According to r2SCAN, Zr4RhPd [P4/mmm] has a reflectance (λ = 450 nm) of 57 %, a reflectance (λ = 550 nm) of 60 %, a reflectance (λ = 633 nm) of 62 % and a reflectance (λ = 650 nm) of 61 %.
At the r²SCAN+rVV10 level, Rb5Nb2S4Br9 [Immm, #71] shows an energy above the ground-state hull of 0.0 meV/atom, an E_coh per atom of 3.68 eV/atom and a mass density of 3.96 g/cm3.
At the r2SCAN level, CaPtGa [Pnma, #62] shows a Fermi-level DOS projected onto Ca 3d orbitals (per eV per Ca atom) of 0.37, a Fermi-level DOS projected onto Pt 5d orbitals (per eV per Pt atom) of 0.26, a Fermi-level DOS projected onto Ga 4s orbitals (per eV per Ga atom) of 0.057 and a Fermi-level DOS projected onto Ga 4p orbitals (per eV per Ga atom) of 0.79.
At the r²SCAN+U level, BiMn2SnO6 [P1, #1] shows a zz component of the Bi electric-field-gradient tensor in its principal axis system of 15.2 ×10²¹ V/m², an electric field gradient asymmetry η at the bismuth nucleus of 0.56, a magnitude of CQ(Bi) of 155 MHz, a highest Bi NQR frequency of 25.2 MHz, a zz component of the Sn electric-field-gradient tensor in its principal axis system of 6.39 ×10²¹ V/m² and an electric field gradient asymmetry η at the tin nucleus of 0.59.
According to HSE06, CsKCrO4 [P21/m, #11] has a theoretical Eg of 4.66 eV.
At the r²SCAN shifted to the HSE06 gap level, Ba2TmO3F [P4/nmm, #129] (remark: 4f levels left out) shows a photon energy hν at the 1 per micron onset of direct absorption of 5.52 eV, a theoretical E_onset − Eg of 0.53 eV, a photon energy hν at the 10 per micron onset of direct absorption of 6.37 eV, an α at 589 nm (direct transitions only) of 0.00 per μm and a photovoltaic efficiency limit of a 0.5 μm film from direct optical transitions of 0.0 %.
At the r2SCAN level, ScCo2Ni4 [I4/mmm, #139] shows a d ln M/d ln V of 0.74 and a bulk modulus B of 175 GPa.
According to HSE06, WTe2 [R3m] has a theoretical Eg of 1.38 eV. Experiment gives WTe2 (Pmn21) a band gap of 0.07 eV (nanostructure, 1 layer, micro-focus laser ARPES at 30-40 K).
According to r2SCAN, MgCu4Au [F-43m, #216] has a L* value of 85, an a* coordinate in CIELAB color space of 3, a CIELAB b* of 5 and a C* of 6.
At the r²SCAN+U level, CaMn2F10 [C2, #5] shows a hole eff. mass (2° from a) of 15 m0 and a mh* (∥ b) of 25 m0.
According to r2SCAN, TiCoZn [Cmcm, #63] (remark: metallic, and in good metals electrons carry most of the heat) has a B/G of 2.10, a longitudinal speed of sound of 5.70 km s⁻¹, a vt of 3.08 km s⁻¹, a mean sound speed of 3.43 km s⁻¹, a Debye temperature θD of 431 K and a lower limit of lattice thermal conductivity of 1.2 W/(m K).
According to r2SCAN, ScZr5In2 [Pbam, #55] has an In 5p orbital occupancy per atom of 2.5 and a barycentre of the filled part of the In 5p band referenced to the Fermi energy of -2.27 eV.
According to r2SCAN, VRh4Zn3 [Pmmm] (remark: metallic, and in good metals electrons carry most of the heat) has a B/G of 2.82, a longitudinal speed of sound of 5.41 km s⁻¹, a vt of 2.65 km s⁻¹, a mean sound speed of 2.98 km s⁻¹, a Debye temperature θD of 374 K and a lower limit of lattice thermal conductivity of 1.1 W/(m K).
At the r²SCAN+rVV10 level, C9H10AsNO4 [P-1, #2] shows a splitting of the top two valence bands of 0.03 eV.
At the r2SCAN level, YRuAl11 [C2/m, #12] shows an elastic stiffness constant C11 of 185 GPa, an elastic stiffness constant C12 of 60.0 GPa, an elastic stiffness constant C13 of 67.9 GPa, an elastic stiffness constant C22 of 198 GPa, an elastic stiffness constant C23 of 75.7 GPa and an elastic stiffness constant C33 of 143 GPa.
At the r2SCAN level, CaNiSn2 [P21/m, #11] shows a N(EF) with SOC of 0.41 per eV per atom.
According to r²SCAN+rVV10, K5Mn2S6 [C2/c, #15] has an energy above the ground-state hull of 74 meV/atom, an E_coh per atom of 3.47 eV/atom and a mass density of 2.19 g/cm3.
At the r2SCAN level, Hf3RhC [Cmcm, #63] shows a L* value of 77, an a* coordinate in CIELAB color space of 0.00, a CIELAB b* of 4 and a C* of 4.
At the r2SCAN level, WNi6Sb [Pmm2] shows a L* value of 82, an a* coordinate in CIELAB color space of 0.00, a CIELAB b* of 0.00 and a C* of 0.00.
According to r2SCAN, CaY2Mg6 [P6/mmm, #191] has a real part of the dielectric constant at a wavelength of 633 nm of -7.4 and an ε2 at 633 nm of 12.
At the r2SCAN level, NiCo2Se4 [Fd-3m, #227] shows a D(EF) of 0.37 per eV per atom.
According to r2SCAN, LaPd2Ga [Pnma, #62] has a mean atoms-in-molecules (AIM) basin volume for La of 21.4 Å^3, a mean atoms-in-molecules (AIM) basin volume for Pd of 21.3 Å^3 and a mean atoms-in-molecules (AIM) basin volume for Ga of 15.4 Å^3.
According to r2SCAN, Y2Pd4InSn3 [P-4m2] has a reflectance (λ = 450 nm) of 38 %, a reflectance (λ = 550 nm) of 46 %, a reflectance (λ = 633 nm) of 59 % and a reflectance (λ = 650 nm) of 60 %.
According to r2SCAN, BaCu2F8 [C2, #5] has an average partial charge on barium by Bader partitioning of 1.79 e, an average partial charge on copper by Bader partitioning of 1.61 e and an average partial charge on fluorine by Bader partitioning of -0.63 e.
At the r2SCAN level, Hf3Zr4 [P63/m, #176] shows an interstitial electron count per f.u. of 0.03.
According to r2SCAN, Rh2Zn [C2/m] has a reflectance (λ = 450 nm) of 66 %, a reflectance (λ = 550 nm) of 68 %, a reflectance (λ = 633 nm) of 68 % and a reflectance (λ = 650 nm) of 69 %.
At the r2SCAN level, RuRh2Ge4 [C2/m, #12] shows a mean atomic volume of 16.9 Å³ per atom.
At the r²SCAN+rVV10 shifted to the HSE06 gap level, CuSeO3 [C2/m] shows a photon energy hν at the 1 per micron onset of direct absorption of 3.14 eV, a theoretical E_onset − Eg of 0.02 eV, a photon energy hν at the 10 per micron onset of direct absorption of 3.18 eV, an α at 589 nm (direct transitions only) of 0.00 per μm and a photovoltaic efficiency limit of a 0.5 μm film from direct optical transitions of 3.1 %.
At the r²SCAN+rVV10 level, BaCaMgBr6 [P-31c, #163] shows a mean atomic volume of 33.8 Å³ per atom.
At the r²SCAN+rVV10 level, KInCl3 [P-3, #147] shows a splitting of the top two valence bands of 0.02 eV.
At the r²SCAN+U level, NiAu2ScO6 [C2/c] shows a d ln M/d ln V of 0.88 and a bulk modulus B of 122 GPa.
According to r2SCAN, ordered Zr1.5Ti0.5CSb [P3m1, #156] has a mean atoms-in-molecules (AIM) basin volume for Zr of 13.8 Å^3, a mean atoms-in-molecules (AIM) basin volume for Ti of 10.0 Å^3, a mean atoms-in-molecules (AIM) basin volume for C of 15.2 Å^3 and a mean atoms-in-molecules (AIM) basin volume for Sb of 28.2 Å^3.